{"compound": "(0 1 0)-oriented Y2Sc2AlPN4 surface", "space_group": "Imm2", "system": "6.8 Å thick film", "method": "SCAN", "remark": "doubtful: it includes the strain energy of another functional's geometry", "surface energy [J/m2]": 1.20}
{"compound": "NbMo3S8", "space_group": "Pmm2", "system": "P substituting for S (site 3 of 4), 6.25% P", "method": "optB88-vdW", "remark": "doubtful", "density of states within about 0.4 eV of the Fermi level [states/eV per atom]": 0.339}
{"compound": "Al3P2As", "space_group": "Pmn2_1", "method": "PET-OMAD-S (machine-learned potential)", "remark": "without LO-TO splitting", "top optical phonon [cm-1]": 446}
{"compound": "In4GaP2Sb3", "space_group": "Cm", "system": "neutral H in an interstitial position (H_i), 30-atom supercell, referenced to the pure elements", "method": "DFT (PBEsol)", "remark": "doubtful: it includes the strain energy of another functional's geometry", "defect formation energy [eV]": 0.82}
{"compound": "Zn2SeS", "space_group": "P-4m2", "system": "I atom occupying a S lattice site (I_S), substitution level 1/8", "method": "DFT (PBEsol)", "remark": "doubtful: it includes the strain energy of another functional's geometry", "substitution energy [eV]": 2.12}
{"compound": "RhGe", "system": "(100) film, about 9 Å thick", "method": "WC", "theoretical band gap [eV]": 0.00}
{"compound": "Al4As3Sb", "space_group": "Cm", "system": "neutral H in an interstitial position (H_i), +1.2% biaxial strain in the (10-10) plane of the ordered structure, 32-atom supercell, referenced to the pure elements", "method": "PET-OMat-S (machine-learned potential)", "remark": "doubtful", "defect formation energy [eV]": 1.15}
{"compound": "PdNiSi2", "space_group": "P21/m", "system": "(010) surface, 3.4 Å film", "method": "r2SCAN meta-GGA", "work function [eV]": 4.66}
{"compound": "SnPt2Se6", "space_group": "P-3m1", "system": "neutral Sn antisite on the Pt site (Sn_Pt), periodic cell with 36 atoms", "method": "r2SCAN+D3(BJ)", "mean outward shift of the defect site's first shell of neighbours [Å]": 0.161, "largest shift of a host atom [Å]": 0.185}
{"compound": "(1 1 0)-oriented tetragonal chromium monoboride surface", "system": "6.1 Å thick film", "method": "r2SCAN meta-GGA", "density of states within about 0.4 eV of the Fermi level [states/eV per atom]": 0.651}
{"compound": "(0 0 1)-oriented W2MoSi6 surface", "space_group": "C222", "system": "6.6 Å thick film", "method": "HSEsol", "theoretical band gap [eV]": 0.00}
{"compound": "SnHf3O8", "space_group": "P3m1", "system": "neutral Sn antisite on the Hf site (Sn_Hf) (site 3 of 3), periodic cell with 36 atoms", "method": "PBE0@PBE", "theoretical widest gap near the Fermi level [eV]": 5.801, "theoretical gap between filled and empty levels [eV]": 5.801}
{"compound": "magnesium metagermanate ilmenite", "system": "neutral O vacancy (V_O), periodic cell with 40 atoms", "method": "HSE06@PBE", "theoretical widest gap near the Fermi level [eV]": 3.783, "theoretical gap between filled and empty levels [eV]": 3.783, "experimental value": "undoped MgGeO3 (Pbca): optical gap = 5.68 eV (polycrystal, 295 K, diffuse reflectance)"}
{"compound": "TeSe3", "space_group": "Im-3m", "method": "LAK", "density of states within about 0.4 eV of the Fermi level [states/eV per atom]": 0.518}
{"compound": "MgZn2O3", "space_group": "P3m1", "system": "neutral O vacancy (V_O) (site 5 of 6), periodic cell with 36 atoms", "method": "HSE06@PBE", "theoretical widest gap near the Fermi level [eV]": 1.588, "theoretical gap between filled and empty levels [eV]": 1.588, "experimental value": "MgZn2O3 (alloy, P63mc): band gap = 3.99 eV (film, optical transmission)"}
{"compound": "(1 0 0)-oriented Zr4CAs4 surface", "space_group": "I4/mmm", "system": "9.3 Å thick film", "method": "DFT (PBEsol)", "ionization energy [eV]": 4.50}
{"compound": "YNbO4", "space_group": "P2/c", "system": "(001) surface, 7.9 Å film", "method": "MACE-MPA-0+D3(BJ) (machine-learned potential)", "surface energy [J/m2]": 1.12}
{"compound": "PdCoIr2Si8", "space_group": "Cmmm", "method": "MACE-MPA-0 (machine-learned potential)", "volume [Å³/atom]": 15.1}
{"compound": "MgO", "system": "(110) film, about 12 Å thick, with Zn for the outermost Mg", "method": "DFT (PBEsol)", "mean distance to the nearest neighbour [Å]": 2.061, "height between the outermost atoms [Å]": 10.32, "distance from a replaced site to the nearest atom of the rest of the film [Å]": 2.053}
{"compound": "(11-20)-oriented In3Al2P5 surface", "space_group": "R3m", "system": "4.1 Å thick film", "method": "DFT (PBE)", "surface energy [J/m2]": 0.52}
{"compound": "CdHgCa2S4", "space_group": "P3m1", "system": "P atom occupying a S lattice site (P_S) (next to 1 Ca and 3 Cd), with 6.25% phosphorus", "method": "DFT (PBE)", "net spin moment of the cell [μB]": 1, "largest spin moment on one atom [μB]": 0.430}
{"compound": "CSi2", "space_group": "P3m1", "method": "PET-OMat-S (machine-learned potential)", "volume [Å³/atom]": 12.9}
{"compound": "wurtzite aluminum antimonide", "method": "PET-OMat-S (machine-learned potential)", "energy of formation [eV/atom]": -0.14, "experimental value": "AlSb (cubic, F-43m): formation enthalpy = -0.26 eV/atom (298 K)"}
{"compound": "(0 1 0)-oriented InGa5P6 surface", "space_group": "Cm", "system": "17.5 Å thick film", "method": "DFT (PBEsol)", "mean distance to the nearest neighbour [Å]": 2.357, "distance between the film's outermost nuclei [Å]": 16.37, "shortest distance between two atoms [Å]": 2.318}